First-principles data

Task: estimate the PBEsol result for trigonal CGe2Si3 (space group No. 156) ((0001) plane strained biaxially by +2.25%).
Answer: unit-cell edge length a 3.724 Å, c-axis length 9.034 Å, density ρ 3.696 g/cm³, mean NN distance 2.171 Å, shortest C nearest-neighbour distance 1.902 Å and longest C–neighbour distance in the first coordination sphere 1.902 Å

Q: What does r2SCAN give for Pb3Ti2SnO9 (space group P4mm) (-1.6% biaxial strain in the (001) plane)?
A: The unit-cell edge length a is 3.898 Å, the c-axis length is 13.15 Å, the density ρ is 8.143 g/cm³, the mean NN distance is 2.036 Å, the shortest Ti nearest-neighbour distance is 1.770 Å and the longest Ti–neighbour distance in the first coordination sphere is 2.475 Å.

Task: estimate the PBEsol result for tetragonal Hf2O8TiZr (space group No. 111) ((001) plane strained biaxially by -0.75%).
Answer: unit-cell edge length a 5.000 Å, c-axis length 5.072 Å, density ρ 8.175 g/cm³, mean NN distance 1.984 Å, shortest Zr nearest-neighbour distance 2.105 Å and longest Zr–neighbour distance in the first coordination sphere 2.284 Å

Task: estimate the r2SCAN result for monoclinic HfO6Sr2Zr (space group No. 14) ((001) plane strained biaxially by +0.8%).
Answer: unit-cell edge length a 8.253 Å, b-axis length 5.827 Å, c-axis length 5.775 Å, density ρ 6.469 g/cm³, mean NN distance 2.180 Å and shortest Zr nearest-neighbour distance 2.096 Å

Q: What does PBE give for TiNb3Ru4 (space group Cmmm) (+2% uniaxial strain along [100])?
A: The unit-cell edge length a is 6.813 Å, the b-axis length is 12.05 Å, the c-axis length is 3.051 Å, the density ρ is 9.687 g/cm³, the mean NN distance is 2.688 Å and the shortest Nb nearest-neighbour distance is 2.751 Å.

Task: estimate the PBE result for glaserite-type Cr2K3NaO8.
Answer: unit-cell edge length a 5.950 Å, c-axis length 7.625 Å, density ρ 2.644 g/cm³ and mean NN distance 1.941 Å
Experiment gives Cr2K3NaO8 (P-3m1) a = 5.858, c = 7.523 Å and a density of 2.767 g/cm³ (hexagonal).

Q: What does PBE give for h-O3W (space group No. 191)?
A: The unit-cell edge length a is 7.459 Å, the c-axis length is 3.834 Å, the density ρ is 6.251 g/cm³, the mean NN distance is 1.919 Å, the shortest O nearest-neighbour distance is 1.917 Å and the longest O–neighbour distance in the first coordination sphere is 1.920 Å.
Measurements on it find a = 7.298, c = 3.899 Å (powder, diffraction). Measurements on O3W (P21/c) find a density of 7.16 g/cm³ (crystalline, approximate).

Q: What does r2SCAN give for monoclinic Br2H4MnO2 (space group No. 12) (uniaxial strain ε = +1% along [010]) (remark: not the ground state)?
A: The unit-cell edge length a is 7.756 Å, the b-axis length is 8.969 Å, the c-axis length is 3.880 Å, the density ρ is 3.130 g/cm³, the mean NN distance is 1.414 Å and the shortest O nearest-neighbour distance is 0.976 Å.
Experiment gives unstrained Br2H4MnO2 (CoCl2·2H2O type, monoclinic, C2/m) a density of 3.102 g/cm³ (298 K, X-ray density).

Q: What does PBE give for hexagonal perovskite Cl3NiRb ((0001) plane strained biaxially by -2.25%)?
A: The unit-cell edge length a is 6.951 Å, the c-axis length is 6.015 Å, the density ρ is 3.305 g/cm³, the mean NN distance is 2.623 Å, the shortest Ni nearest-neighbour distance is 2.410 Å and the longest Ni–neighbour distance in the first coordination sphere is 2.410 Å.
Experimentally, unstrained Cl3NiRb (P63/mmc) has a = 6.95, c = 5.9 Å (298 K).

Task: estimate the LDA result for rhombohedral Fe2Pt3 (space group No. 166) ((0001) plane strained biaxially by -0.5%).
Answer: unit-cell edge length a 2.700 Å, c-axis length 31.75 Å, density ρ 17.32 g/cm³, mean NN distance 2.507 Å, shortest Pt nearest-neighbour distance 2.583 Å and longest Pt–neighbour distance in the first coordination sphere 2.831 Å

Q: What does PBE give for orthorhombic BaO6Ru2Sr (space group No. 44) ((001) plane strained biaxially by -1.6%)?
A: The unit-cell edge length a is 5.572 Å, the b-axis length is 7.869 Å, the c-axis length is 5.782 Å, the density ρ is 6.853 g/cm³, the mean NN distance is 2.119 Å and the shortest Sr nearest-neighbour distance is 2.553 Å.

Q: What does PBEsol give for rock-salt ClNa (uniaxial strain ε = +3% along [111])?
A: The unit-cell edge length a is 5.619 Å, the density ρ is 2.190 g/cm³, the mean NN distance is 2.810 Å, the shortest Cl nearest-neighbour distance is 2.810 Å, the longest Cl–neighbour distance in the first coordination sphere is 2.810 Å and the mean strain normal to the load axis is -0.865 %.
Experimentally, unstrained ClNa (Fm-3m) has a = 5.64 Å (298 K) and a density of 2.164 g/cm³ (from X-ray lattice constant).

Q: What does PBEsol give for IrCo3 (space group P-6m2) (-2% biaxial strain in the (0001) plane)?
A: The unit-cell edge length a is 2.530 Å, the c-axis length is 8.145 Å, the density ρ is 13.57 g/cm³, the mean NN distance is 2.452 Å, the shortest Co nearest-neighbour distance is 2.426 Å and the longest Co–neighbour distance in the first coordination sphere is 2.588 Å.

Q: What does PBEsol give for triclinic B2ClLaO4 (space group No. 2)?
A: The unit-cell edge length a is 4.230 Å, the b-axis length is 6.583 Å, the c-axis length is 8.078 Å, the density ρ is 4.066 g/cm³, the mean NN distance is 1.663 Å and the shortest La nearest-neighbour distance is 2.393 Å.
In the lab, B2ClLaO4 (P-1) shows a = 4.235, b = 6.622, c = 8.193 Å (diffraction, on the paper's own axes).

Q: What does r2SCAN give for B2SiV5 T2 phase (uniaxial strain ε = +2% along [110])?
A: The unit-cell edge length a is 5.800 Å, the c-axis length is 10.65 Å, the density ρ is 5.644 g/cm³, the mean NN distance is 2.182 Å, the shortest V nearest-neighbour distance is 2.228 Å and the longest V–neighbour distance in the first coordination sphere is 2.664 Å.
Experiment gives unstrained B2SiV5 (T2, I4/mcm) a = 5.81, c = 10.79 Å (X-ray powder diffraction).

Task: estimate the r2SCAN result for Ti2NbCo8Cu (space group Pmm2) (-1% biaxial strain in the (001) plane).
Answer: unit-cell edge length a 4.581 Å, b-axis length 4.586 Å, c-axis length 6.634 Å, density ρ 8.624 g/cm³, mean NN distance 2.404 Å and shortest Co nearest-neighbour distance 2.261 Å

Task: estimate the PBE result for Mn3Sn2Ge3As6 (space group I-4).
Answer: unit-cell edge length a 10.55 Å and c-axis length 10.67 Å

Q: What does LDA give for orthorhombic HfO9Pb3Ti2 (space group No. 65) (at 8 gigapascals)?
A: The unit-cell edge length a is 5.514 Å, the b-axis length is 16.54 Å, the c-axis length is 3.926 Å, the density ρ is 9.646 g/cm³, the mean NN distance is 2.058 Å and the shortest Hf nearest-neighbour distance is 1.963 Å.

Task: estimate the PBEsol result for LiInO2 (space group I41/amd) (at 5 GPa).
Answer: unit-cell edge length a 4.314 Å, c-axis length 8.930 Å, density ρ 6.146 g/cm³, mean NN distance 2.158 Å, shortest In nearest-neighbour distance 2.158 Å and longest In–neighbour distance in the first coordination sphere 2.163 Å
In the lab, LiInO2 (tetragonal, α-LiFeO2 type, I41/amd) at ambient pressure shows a = 4.316, c = 9.347 Å (X-ray diffraction).

Q: What does PBE+D3(BJ) give for trigonal P2Pd3S8 (space group No. 164) ((0001) plane strained biaxially by -1.5%)?
A: The unit-cell edge length a is 6.688 Å, the c-axis length is 7.339 Å, the density ρ is 3.725 g/cm³, the mean NN distance is 2.111 Å, the shortest P nearest-neighbour distance is 1.915 Å and the longest P–neighbour distance in the first coordination sphere is 2.124 Å.
Measurements on unstrained P2Pd3S8 (P-3m1) find a = 6.836, c = 7.239 Å (diffraction).

Task: estimate the PBEsol result for trigonal AlCMoTi (space group No. 164) (at 4 gigapascals).
Answer: unit-cell edge length a 2.996 Å, c-axis length 13.36 Å, density ρ 5.845 g/cm³, mean NN distance 2.248 Å, shortest Ti nearest-neighbour distance 2.075 Å and longest Ti–neighbour distance in the first coordination sphere 2.075 Å

Q: What does PBE give for orthorhombic HfO4W (space group No. 65) ((001) plane strained biaxially by +1.2%)?
A: The unit-cell edge length a is 6.906 Å, the b-axis length is 7.082 Å, the c-axis length is 3.025 Å, the density ρ is 9.571 g/cm³, the mean NN distance is 2.054 Å and the shortest W nearest-neighbour distance is 2.032 Å.

Task: estimate the PBE result for niccolite (AsNi) (at 5 gigapascals).
Answer: unit-cell edge length a 3.609 Å, c-axis length 4.980 Å, density ρ 7.901 g/cm³, mean NN distance 2.427 Å, shortest As nearest-neighbour distance 2.427 Å and longest As–neighbour distance in the first coordination sphere 2.427 Å
In the lab, AsNi (niccolite, P63/mmc) at ambient pressure shows a = 3.618, c = 5.034 Å (298 K, X-ray diffraction) and a density of 7.776 g/cm³ (X-ray density).

Task: estimate the r2SCAN result for MgZn3SSe3 (space group Pm).
Answer: unit-cell edge length a 8.018 Å, b-axis length 4.007 Å, c-axis length 11.31 Å, density ρ 4.472 g/cm³, mean NN distance 2.426 Å and ∠(a, c) of the conventional cell 90.05 °